Experiment gives CdP2 (P43212) a band gap of 2.02 eV (single crystal, 293 K). r2SCAN predicts that cadmium diphosphide in Pna2₁, no. 33 has a calculated Eg^dir of 1.949 eV. When Bi2Se2Te (alloy, R-3m) is measured, the band gap is 0.25 eV (ARPES at 10-80 K). B1WC gives skippenite (Bi2Se2Te) in R-3m a calculated Eg^dir of 1.330 eV. HSE06 predicts that wurtzite beryllium sulfide in P6₃mc, no. 186 ((0001) in-plane biaxial strain of -1%) has a calculated Eg^dir of 6.346 eV. HSE06 predicts that CdHgSeTe in I212121 has a calculated Eg^dir of 0.558 eV. sX-LDA predicts that Ba2 Cl1 O3 Sc1 in P4/nmm, no. 129 has a calculated Eg^dir of 5.001 eV. OFR2 predicts that Ga3 Ge3 S2 Sb3 Se1 in P31m, no. 157 (+2% [112̄0] uniaxial strain) has a calculated Eg^dir of 0.583 eV. Experimentally, La1 N2 O1 Ta1 (alloy, Imma) has a band gap of 2.0 eV (optical measurement). HSE06 predicts that La1 N2 O1 Ta1 in Pmc2₁, no. 26 has a calculated Eg^dir of 2.518 eV. HSE06 gives ordered Mg₀.₈Hg₀.₂S₀.₄Se₀.₆ in R3m, no. 160 ([112̄0]–[0001] shear strain: +3.6%) a calculated Eg^dir of 1.688 eV, a strain energy per atom of 1.646 meV per atom and a τ of 0.576 GPa. SCAN predicts that K2 Pt3 Te4 in Fmmm, no. 69 has a calculated Eg^dir of 1.046 eV. PBEsol gives ordered Sn₀.₇₅Si₀.₂₅O₂ in P4̄m2, no. 115 (at 2.5 GPa) a calculated Eg^dir of 1.873 eV. In the lab, unstrained WSe2 (P63/mmc) shows a smallest direct gap of 1.62 eV (spectroscopic ellipsometry). HSE06+D3(BJ) gives 3R-tungsten diselenide ((0001) in-plane biaxial strain of +1%) a calculated Eg^dir of 2.110 eV, a strain energy per atom of 3.006 meV per atom and a mean in-plane stress (negative in compression) of 2.627 GPa. TASK gives Cu1 Hf1 Hg1 Na1 S1 Se3 in P1, no. 1 a calculated Eg^dir of 1.062 eV. As measured, unstrained ZnTiO3 (R-3) has a band gap of 3.1 eV. DD-RSH-CAM predicts that LiNbO3-type zinc metatitanate (-1.6% [11̄00] uniaxial strain) has a calculated Eg^dir of 5.862 eV. mBEEF predicts that LuScAu2O6 in P2/m (+3% biaxial strain in the (100) plane) has a calculated Eg^dir of 0.583 eV. QSGW predicts that Al4 As3 Bi1 in P4̄3m, no. 215 (at the lattice parameters of Ga₄As₃Bi) has a calculated Eg^dir of 1.150 eV. HSE06 predicts that barium nickelate in P6₃mc, no. 186 (+2.4% [11̄00] uniaxial strain) has a calculated Eg^dir of 3.184 eV. HSE06 gives Ca1 Cl2 I2 Rb2 in I4/mmm, no. 139 a calculated Eg^dir of 5.185 eV. PBEsol+D3 predicts that Cl2 Se1 Zn2 in P3̄m1, no. 164 (at the lattice parameters of Zn₂SCl₂) has a calculated Eg^dir of 1.347 eV. HSE06 gives molybdenum dinitride in P6̄m2, no. 187 (at 8 GPa) a calculated Eg^dir of 1.867 eV. HSE06 predicts that ordered Ba₂AgAs₀.₅P₀.₅ in P2/m, no. 10 has a calculated Eg^dir of 1.218 eV. r2SCAN0+SOC gives Ca1 Mg7 O8 in P3m1, no. 156 a calculated Eg^dir of 6.191 eV. evGW0@r2SCAN gives SbBr3 in P-1 (at 3 GPa) a calculated Eg^dir of 3.052 eV. HSE06 predicts that YScIn2N4 in P4mm (+2% biaxial strain in the (001) plane) has a calculated Eg^dir of 1.766 eV, a strain energy per atom of 8.781 meV per atom and a mean in-plane stress (negative in compression) of 5.260 GPa. r2SCAN predicts that Ag1 Cu1 Ga2 O4 in P6̄m2, no. 187 ((0001) in-plane biaxial strain of -3.6%) has a calculated Eg^dir of 1.520 eV.